SevenNet-l3i5 (machine-learned potential) run on CaSc2ZrO6 in I-42m, No. 121 finished: volume = 12.5 Å³/atom
GGA-PBEsol run on hP12-tungsten diboride finished: N(E) within ~0.4 eV of EF = 0.268 states/eV per atom, Hill shear modulus = 232.1 GPa, E_Hill = 566.5 GPa, C11 = 609.4 GPa, C12 = 160.9 GPa, C13 = 200.1 GPa
GGA-PBEsol run on B2 ruthenium monoaluminide in Pm-3m, No. 221 finished: volume = 13.3 Å³/atom [observed: volume 13.39 Å³/atom (diffraction)]
DFT-LDA run on Sn7Si5 in P3m1 finished: N(E) within ~0.4 eV of EF = 0.198 states/eV per atom